Calculated properties

formula, space group, case, theory, remark, result, expt.
BaMg₂SeS₂, "Immm, No. 71", -3% uniaxial strain along [001], PBEsol, without LO-TO splitting, highest zone-center phonon 323 cm-1, -
GaAl₂N₂P, "I4̄m2, No. 119", -, MS1, -, formation energy -0.7 eV/atom, -
Mg₂ScSn, "P4/mmm, No. 123", -, CHGNet 0.3.0 (machine-learned potential), -, volume 22 Å³/atom, -
SrCaB₄C₄, "I422, No. 97", -, HSE06, doubtful: it includes the strain energy of another functional's geometry, energy of mixing from CaB2C2 and SrB2C2 in the I4/mcm structure 11.56 meV/atom, -
half-Heusler CoNbSb, "F4̄3m, No. 216", -, r²SCAN, -, calculated band gap 0.0 eV, -
RbBrF₂, "P6₃/mmc, No. 194", +2% biaxial strain in the (0001) plane, PBEsol, without LO-TO splitting, highest zone-center phonon 506 cm-1, -
fluorite-type lead dioxide, -, -, LDA, -, volume 12 Å³/atom, PbO2 (P42/mnm): volume = 13.88 Å³/atom (diffraction)
Ge3In2S6, R3m, -, r²SCAN+rVV10, -, volume 22 Å³/atom, -
YNi2Zn4, I4/mmm, -, SCAN+rVV10, -, density of states within about 0.2 eV of the Fermi level 0.449 states/eV per atom, -
La₂Se₂HF, "P6̄m2, No. 187", -, SevenNet-l3i5 (machine-learned potential), -, bulk modulus 74 GPa, -
Ag4TiTe4, I-42m, -1.5% biaxial strain in the (110) plane, PBEsol, -, "energy relative to the unstrained cell 3.131 meV/atom; mean in-plane stress, positive in tension -1.217 GPa", -
YSeI, "Pmmn, No. 59", -, rVV10, -, volume 35 Å³/atom, -